Simulation summary

compound; space group; theory; energy of formation [eV per atom]; experiment
Li2CN2; Fdd2; r²SCAN+rVV10; -0.73; -
rutile palladium difluoride; -; PBE; -1.11; formation enthalpy -495 kJ/mol (at 298 K, by solution calorimetry)
K3Sc5O9; P-3m1; PBE; -2.91; -
rhombohedral Ba2BrN; R-3m; PBE; -1.22; -
CaScFeGa6; F-43m; r²SCAN; -0.39; -
rhombohedral As2Li4Sr; R-3m; r²SCAN; -1.00; -
orthorhombic dimanganese silicate; Pmn21; r²SCAN; -2.40; Mn2SiO4 (tephroite, Pnma): formation enthalpy -1725 kJ/mol, or -2.5545 eV/atom (298 K)
hexagonal In3Lu3Rh2Sn; P-6; PBE; -0.67; -